DFT results

Q: What does PBE+D3(BJ) give for monoclinic GeSi3O8 [No. 12]?
A: The calculated direct band gap is 3.781 eV.

Task: estimate the GLLB-SC result for hexagonal ZrSi2C3 [No. 186].
Answer: hole conductivity effective mass (directional harmonic mean) 0.432 mₑ

Q: What does MACE-MPA-0 (machine-learned potential) give for TaMoPt4Si6 [Pm] (-0.8% uniaxial strain along [001])?
A: The ΔE vs. the undeformed cell is 0.711 meV atom⁻¹ and the stress along the uniaxial loading direction (positive for tension) is -1.869 GPa.

Q: What does PBEsol+D3(BJ) give for cubic BaAl2 [No. 227] (using the CaAl2 cell parameters)?
A: The electronic density of states near the Fermi level (within about 0.2 eV) is 0.483 states/eV per atom, the isotropic shear modulus μ (Hill approximation) is 57.45 GPa, the polycrystalline Young's modulus (Hill) is 143.4 GPa, the C11 is 168.2 GPa, the C12 is 57.94 GPa and the C44 is 59.04 GPa.

Q: What does GGA-PBEsol give for Na2CO3 [C2/m] (-1.5% biaxial strain in the (001) plane)?
A: The ΔE vs. the undeformed cell is 1.901 meV atom⁻¹ and the mean in-plane stress σ_∥ (positive = tensile) is -1.774 GPa.

Task: estimate the CHGNet 0.3.0 (machine-learned potential) result for FeSi-type ruthenium monosilicide.
Answer: C11 116.3 GPa, C12 181.8 GPa and C44 25.98 GPa

Task: estimate the SevenNet-0 (machine-learned potential) result for rhombohedral LaPd2Si [No. 166].
Answer: volume 20.5 Å3/atom

Q: What does PBE+rVV10L give for Ni3N [P6322]?
A: The electronic density of states near the Fermi level (within about 0.2 eV) is 0.588 states/eV per atom.

Q: What does SevenNet-0 (machine-learned potential) give for tetragonal HfNbTa2Mo4 [No. 123] (remark: without LO-TO splitting)?
A: The highest optical phonon frequency at Γ is 172 cm^-1.

Task: estimate the PBEsol+D3 result for orthorhombic CuGaSeTe [No. 24].
Answer: formation energy from the elements -0.25 eV/atom

Task: estimate the GGA-PBE result for rhombohedral InGaO3 [No. 155] (biaxial ε_∥ = -1.5%, (0001) plane).
Answer: strain along the (0001) plane normal 1.345 %

Task: estimate the MACE-MPA-0 (machine-learned potential) result for orthorhombic CaCdAsI [No. 25] (+2% [001] uniaxial strain).
Answer: volume 38.7 Å3/atom

Task: estimate the GGA-PBE result for cubic MnAl (manganese aluminum) [No. 221].
Answer: volume 13.0 Å3/atom

Q: What does r2SCAN+rVV10 give for trigonal TaSi3C2Ge2 [No. 156]?
A: The volume is 14.8 Å3/atom.

Task: estimate the GGA-PBE result for orthorhombic ZrTiO4 (zirconium titanate) [No. 65] (biaxial ε_∥ = +0.8%, (100) plane) (remark: without LO-TO splitting).
Answer: highest optical phonon frequency at Γ 750 cm^-1
Experiment gives unstrained ZrTiO4 (zirconium titanate, Zr/Ti disordered, Pbcn) a highest zone-centre phonon of 790 cm⁻¹ (powder, Raman spectroscopy).

Task: estimate the MACE-MPA-0 (machine-learned potential) result for hexagonal Cr3Fe3Sn2 [No. 187].
Answer: isotropic shear modulus μ (Hill approximation) 52.65 GPa, polycrystalline Young's modulus (Hill) 136.0 GPa, C11 209.7 GPa, C12 100.5 GPa, C13 45.02 GPa and C33 191.3 GPa

Task: estimate the GGA-PBE result for C54 TiSi2 [Fddd] (at 8 GPa).
Answer: electronic density of states near the Fermi level (within about 0.2 eV) 0.351 states/eV per atom

Task: estimate the r²SCAN result for HInO2 [Pmn21].
Answer: crystal density 6.115 g/cm^3, nearest-neighbor distance averaged over all atoms 1.434 Å, unit-cell parameter a 3.294 Å, length of lattice vector b 4.603 Å, cell length c 5.294 Å and mean bond length between the In site and its 6 nearest neighbours 2.190 Å
Measurements on it find a density of 6.25 g/cm³ (X-ray density) and a = 3.27, b = 4.56, c = 5.26 Å (diffraction, on the paper's own axes).

Q: What does rSCAN give for rutile hafnium oxide (biaxial ε_∥ = +0.8%, (001) plane)?
A: The hole conductivity effective mass (directional harmonic mean) is 1.985 mₑ.

Q: What does GGA-PBEsol give for monoclinic MgCdZn2Se4 [No. 6]?
A: The bulk modulus is 56 GPa.

Q: What does GGA-PBE give for tetragonal Sr2TiNbO6 [No. 123] (biaxial ε_∥ = +3%, (001) plane)?
A: The volume is 13.4 Å3/atom.

Q: What does GGA-PBE give for HfSn3O8 [P2/m] (+2.4% biaxial strain in the (001) plane)?
A: The volume is 13.0 Å3/atom.

Task: estimate the LDA result for hexagonal TaN (tantalum nitride) [No. 194] (using the MoN cell parameters).
Answer: electronic density of states near the Fermi level (within about 0.2 eV) 0.274 states/eV per atom

Q: What does HSE06@PBE give for Cs2PdF6 [Fm-3m] (on the lattice of Rb2PdF6)?
A: The calculated VBM–CBM gap is 4.28 eV.

Q: What does PBE+D3(BJ) give for vacancy-ordered double perovskite cesium tellurium chloride (-1.5% [110] uniaxial strain)?
A: The calculated direct band gap is 2.805 eV.

Task: estimate the GGA-PBEsol result for monoclinic Sc3InGa2N6 [No. 8] (biaxial ε_∥ = +0.75%, (001) plane).
Answer: volume 10.9 Å3/atom

Task: estimate the r²SCAN result for a sheet of Bi2SSeTe (remark: doubtful).
Answer: electron affinity 4.63 eV

Q: What does PET-OMat-S (machine-learned potential) give for orthorhombic Fe6CoPd [No. 38]?
A: The formation energy from the elements is 0.03 eV/atom.

Q: What does revPBE give for hexagonal MoBiBr [No. 187]?
A: The electronic density of states near the Fermi level (within about 0.2 eV) is 1.090 states/eV per atom.

Q: What does r²SCAN give for monoclinic PtNi7Ge7Si [No. 8] (biaxial ε_∥ = -1.6%, (001) plane)?
A: The volume is 13.3 Å3/atom.

Task: estimate the r²SCAN result for orthorhombic GaAlAs2 [No. 31].
Answer: formation energy from the elements -0.54 eV/atom

Task: estimate the PBE0 result for orthorhombic SrCaAsI [No. 25].
Answer: calculated direct band gap 2.414 eV